Computed values

| crystal | symmetry | method | remark | result | experiment |
|---|---|---|---|---|---|
| rocksalt lithium chloride | - | DFT (PBE) | - | isotropic aggregate V<sub>P</sub> 5.351 km s⁻¹; transverse sound velocity v<sub>t</sub> of the polycrystalline aggregate 3.145 km s⁻¹; θ<sub>D</sub>^el 403.1 K | longitudinal speed of sound = 5.26 km/s (298 K), transverse speed of sound = 3.058 km/s (298 K), Debye temperature = 422 K |
| rhombohedral RhAgO<sub>2</sub> | R-3m, No. 166 | DFT (PBE) | doubtful: it relaxed to a cell whose proportions differ from the given one's by over 8% | formation energy -0.4 eV atom⁻¹ | - |
| rhombohedral Al<sub>3</sub>GaAs<sub>4</sub> | R3m, No. 160 | DFT (PBEsol) | - | volume per atom 23 Å³ per atom | - |
| tetragonal Ru<sub>2</sub>AgTi | I-4m2, No. 119 | DFT (PBEsol) | - | lowest zone-centre optic mode frequency (negative when imaginary) 59.38 cm^-1 | - |